{"compound": "Pd2CuGa", "space_group": "I4/mmm", "method": "DFT-PBEsol", "volume per atom [A^3/atom]": 13.5}
{"compound": "LiAlSi", "space_group": "P63mc", "method": "DFT-PBEsol", "volume per atom [A^3/atom]": 16.6, "expt.": "LiAlSi (F-43m): volume = 17.38 Å³/atom (diffraction)"}
{"compound": "Zn12Sb2S15", "space_group": "Cm", "method": "r²SCAN+rVV10", "volume per atom [A^3/atom]": 21.0}
{"compound": "MnBe3", "space_group": "P63/mmc", "method": "DFT-r2SCAN", "volume per atom [A^3/atom]": 9.0}
{"compound": "KRh6Sb4", "space_group": "P-6m2", "method": "DFT-r2SCAN", "volume per atom [A^3/atom]": 18.4}
{"compound": "Pd4Cu3In", "space_group": "I4/mmm", "method": "DFT-r2SCAN", "volume per atom [A^3/atom]": 14.2}
{"compound": "Pd2PbBi2", "space_group": "I4/mmm", "method": "DFT-r2SCAN", "volume per atom [A^3/atom]": 23.5}
{"compound": "RaSr2Ca", "space_group": "Fm-3m", "method": "DFT-r2SCAN", "volume per atom [A^3/atom]": 55.5}